Simulation summary

Zn<sub>3</sub>Hf [Pm-3m]; DFT-PBEsol (remark: without LO-TO splitting); highest-frequency Γ mode without LO–TO splitting 195 1/cm
ordered Cd<sub>0.4</sub>Hg<sub>0.2</sub>Zn<sub>0.4</sub>Se [R3m]; DFT-PBEsol; cell volume per atom 25.9 Å³/atom
BaCu2O4 [I41/a]; DFT (r2SCAN); lowest Γ-point phonon frequency excluding acoustic modes (imaginary reported as negative) 111.0 1/cm; directionally averaged lattice thermal conductivity κ<sub>L</sub> at room temperature 7.148 W m-1 K-1; 300 K lattice thermal conductivity (LTC) transverse to the c axis 7.513 W m-1 K-1; c-axis lattice thermal conductivity at room temperature 6.420 W m-1 K-1; directionally averaged lattice thermal conductivity at room temperature without isotope scattering 7.187 W m-1 K-1
TaAl3 [P4/mmm]; DFT (r2SCAN); unit cell dimension a 2.783 Å; lattice constant c 8.479 Å; ρ 6.622 g cm⁻³; mean distance to the closest neighbouring atom 2.783 Å [experimental value: TaAl3 (I4/mmm): density 7.02 g/cm³ (given as specific gravity)]
Ba2CaCl6 [P-62m], on the lattice of Ba2SrCl6; DFT (r2SCAN); lowest Γ-point phonon frequency excluding acoustic modes (imaginary reported as negative) 54.94 1/cm; mean electronic dielectric constant ε<sub>∞</sub> 3.106; orientationally averaged refractive index in the long-wavelength limit 1.762; optical anisotropy Δn (n<sub>e</sub> − n<sub>o</sub>) -0.025
Nb<sub>3</sub>S<sub>5</sub>Se [P3m1]; r²SCAN+D3(BJ); lowest Γ-point phonon frequency excluding acoustic modes (imaginary reported as negative) 22.44 1/cm
MnCoPtAl [F-43m]; DFT (r2SCAN); net magnetic moment μ 1.25 Bohr magnetons per atom
AlGa<sub>6</sub>AsSb<sub>6</sub> [Imm2], +0.5% uniaxial strain along [100]; SG4; strain energy 0.150 meV per atom; uniaxial stress (+ tensile, − compressive) 0.413 GPa
Sc3VO4Cl4 [Fmm2]; rev-vdW-DF2+U; net magnetic moment μ 0.17 Bohr magnetons per atom
Ga2Al3P2Bi3 [R3m]; PBEsol0; calculated direct band gap 0.623 eV
Fr2AgInCl6 [Fm-3m]; PBEsol+SOC (remark: doubtful); hole conductivity effective mass (directional harmonic mean) 0.688 m0
Ir<sub>6</sub>WTi [P4/mmm]; DFT (r2SCAN); density of states within about 0.2 eV of the Fermi energy 0.321 states/eV per atom
ordered Hf<sub>0.8</sub>Ti<sub>0.2</sub>S<sub>1.2</sub>Se<sub>0.8</sub> [P3m1], -1% uniaxial strain along [1-100]; r²SCAN+D3(BJ); lowest Γ-point phonon frequency excluding acoustic modes (imaginary reported as negative) 12.96 1/cm
Cd<sub>3</sub>BaTe<sub>4</sub> [Cmmm]; DFT-PBEsol; cell volume per atom 30.6 Å³/atom
InAuMg [F-43m]; SevenNet-l3i5 (machine-learned potential); lowest Γ-point phonon frequency excluding acoustic modes (imaginary reported as negative) 110.1 1/cm
baddeleyite-type TiO<sub>2</sub> [P2<sub>1</sub>/c], +3% shear strain between [100] and [010]; DFT-PBEsol (remark: without LO-TO splitting); highest-frequency Γ mode without LO–TO splitting 784 1/cm [experimental value: unstrained TiO2 (rutile, P42/mnm): highest zone-centre phonon 826 cm⁻¹ (Raman)]
tetragonal PbBaO<sub>3</sub>; hybrid DFT (HSE06); ω<sub>max</sub>(Γ) of the simulation cell 655.6 1/cm
FeK<sub>2</sub>GeTe<sub>4</sub> [I-42m], -0.5% uniaxial strain along [001]; DFT (r2SCAN); largest local spin magnetic moment μ<sub>spin</sub> 3.508 Bohr magnetons; strain energy 0.145 meV per atom; uniaxial stress (+ tensile, − compressive) -0.285 GPa
Ga<sub>2</sub>AuAgTe<sub>4</sub> [P1]; optB88-vdW (remark: doubtful: it includes the strain energy of another functional's geometry); formation energy per atom -0.12 eV per atom
ZrY<sub>2</sub>O<sub>5</sub> [Cmcm]; DFT (r2SCAN); ρ 5.156 g cm⁻³; mean distance to the closest neighbouring atom 2.169 Å; unit cell dimension a 15.46 Å; b-axis lattice constant 5.313 Å; lattice constant c 5.473 Å; average Y-site bond length (6 nearest neighbors) 2.254 Å
ordered Zn<sub>0.25</sub>Cd<sub>0.75</sub>Te<sub>0.75</sub>Se<sub>0.25</sub> [R3m]; DFT (r2SCAN); hole conductivity effective mass (directional harmonic mean) 0.242 m0
TbNaO<sub>2</sub> [I4<sub>1</sub>/amd]; hybrid DFT (HSE06); calculated bandgap 4.46 eV
Sn<sub>2</sub>Pb<sub>3</sub>CdTe<sub>6</sub> [Pm], at 3 GPa; DFT-PBEsol; cell volume per atom 29.8 Å³/atom
PbSe2 [I4/mcm], +1.5% biaxial strain in the (001) plane, other dimensions held; DFT (LDA) (remark: without LO-TO splitting); highest-frequency Γ mode without LO–TO splitting 255 1/cm
CrRb<sub>2</sub>H<sub>5</sub> [P4/mmm]; optPBE-vdW (remark: not the ground state); formation energy per atom -0.15 eV per atom
Zn<sub>5</sub>CdS<sub>3</sub>Te<sub>3</sub> [P3m1]; PET-OMAD-S (machine-learned potential); bulk modulus B 55 GPa
Cd4SSe3 [Pm], +0.8% biaxial strain in the (001) plane; DFT (r2SCAN); lowest Γ-point phonon frequency excluding acoustic modes (imaginary reported as negative) 35.50 1/cm
AuV<sub>4</sub>C<sub>2</sub>P [P-6m2]; DFT (r2SCAN); cell volume per atom 11.7 Å³/atom
AgPdBa<sub>2</sub>C [P4/mmm]; DFT-PBEsol; density of states within about 0.2 eV of the Fermi energy 0.511 states/eV per atom; modulus of rigidity (Hill average) 24.37 GPa; E<sub>VRH</sub> 63.46 GPa; c<sub>11</sub> 91.25 GPa; c<sub>12</sub> 20.26 GPa; c<sub>13</sub> 19.22 GPa
Ca5VO6 [C2/m]; r²SCANh (remark: not the ground state); calculated bandgap 2.42 eV
Mg<sub>3</sub>BeTeS<sub>3</sub> [Cm]; DFT-PBEsol (remark: doubtful); hole conductivity effective mass (directional harmonic mean) 0.530 m0
GaSF [R3m], at 8 GPa; HSE06+D3; lowest Γ-point phonon frequency excluding acoustic modes (imaginary reported as negative) 124.0 1/cm